- GaInK2Te4 (space group I-4), I-4-type order, 100% pairs of dissimilar atoms: r²SCAN volume per atom 39 Å^3/atom
- IrCoLa (space group Imma): mBEEF volume per atom 17 Å^3/atom
- PbSn2HgTe4 (space group Imma), Imma order with 46% unlike pairs: PET-OMat-S (machine-learned potential) volume per atom 33 Å^3/atom
- C2Cl4N3P (space group Cmcm), at 2 GPa: HSE06+D3 volume per atom 18 Å^3/atom
- KCd2Hg2P3 (space group R-3m): PET-MAD-S 1.6 (machine-learned potential) volume per atom 25 Å^3/atom
- Sn2Au2Ag2SrBaSe8 (space group P2), biaxially strained by +2% in the (001) plane: GGA-PBEsol volume per atom 27 Å^3/atom
- Pb5Zn3Se4Te4 (space group Cm): PET-OMat-S (machine-learned potential) volume per atom 36 Å^3/atom
- Ti2Co (space group I4/mcm): MS-B86bl volume per atom 15 Å^3/atom [observed: Ti2Co (Fd-3m): volume = 12.70 Å³/atom (diffraction)]
- ZnPd2Ca2 (space group Immm): HSE12 volume per atom 22 Å^3/atom
- ZnAg3Y4 (space group P4/mmm), biaxially strained by +1% in the (001) plane: GGA-PBEsol volume per atom 23 Å^3/atom
- La3GeS2 (space group C2/m), Immm-ordered: PET-OMAD-S (machine-learned potential) volume per atom 26 Å^3/atom
- TiCs2ClBr5 (space group I4mm): GGA-PBEsol volume per atom 33 Å^3/atom
- Y2CS (space group R-3m): GGA-PBEsol volume per atom 18 Å^3/atom
- Ti2CaO4 (space group Cmcm), biaxially strained by +0.5% in the (001) plane: GGA-PBEsol volume per atom 11 Å^3/atom [observed: unstrained Ti2CaO4 (Cmcm): volume = 10.87 Å³/atom (diffraction)]
- Sn4Au5AgSb4 (space group P-1), at 4 GPa: SOGGA volume per atom 22 Å^3/atom
- WTa5Si8 (space group Amm2): PET-OMAD-S (machine-learned potential) volume per atom 15 Å^3/atom
- InPbCsBr5Cl (space group P1): MACE-MPA-0 (machine-learned potential) volume per atom 44 Å^3/atom
- C15 Co2Ta (space group Fd-3m): r²SCAN volume per atom 13 Å^3/atom [observed: volume = 12.59 Å³/atom (diffraction)]
- Si (space group Ia-3), +2.4% uniaxial strain along [001]: MS0 volume per atom 19 Å^3/atom [observed: unstrained Si (Ia-3): volume = 18.26 Å³/atom (diffraction)]
- HgAg2Br2I2 (space group P1): GGA-PBEsol volume per atom 33 Å^3/atom
- Sc2SrS3O (space group Cmc2_1), biaxially strained by +2.25% in the (001) plane: GGA-PBEsol volume per atom 19 Å^3/atom
- CoRbO6Br (space group P312): GGA-PBEsol volume per atom 14 Å^3/atom
- bismuth oxide fluoride (BiOF) (space group R-3m): GGA-PBEsol volume per atom 15 Å^3/atom [observed: BiOF (P4/nmm): volume = 14.66 Å³/atom (diffraction)]
- PtCo3Al4 (space group Im-3m): MACE-MPA-0 (machine-learned potential) volume per atom 12 Å^3/atom
- C7H6ClNO4S (space group P-1), -1.5% uniaxial strain along [001]: rVV10 (remark: doubtful: the cell may not be fully relaxed) volume per atom 11 Å^3/atom [observed: unstrained C7H6ClNO4S (P-1): volume = 11.39 Å³/atom (298 K, diffraction)]
- Sc4PAsBi2 (space group P2/m), -2% biaxial strain in the (010) plane: r²SCAN volume per atom 23 Å^3/atom
- Al2Ir2FeMnTi2 (space group P-4m2): rVV10 volume per atom 14 Å^3/atom
- InSiO3 (space group P-31m), under uniaxial strain of -3% in the [1-100] direction: HSE volume per atom 13 Å^3/atom
- YLuN2 (space group P-3m1), -1.2% biaxial strain in the (0001) plane: r²SCAN volume per atom 14 Å^3/atom
- Ti3Te2Se (space group R32): r²SCAN volume per atom 20 Å^3/atom
- AlRuLa (space group C2/m): MACE-MPA-0 (machine-learned potential) volume per atom 23 Å^3/atom
- CuV3Hf2 (space group R-3m): r²SCAN volume per atom 16 Å^3/atom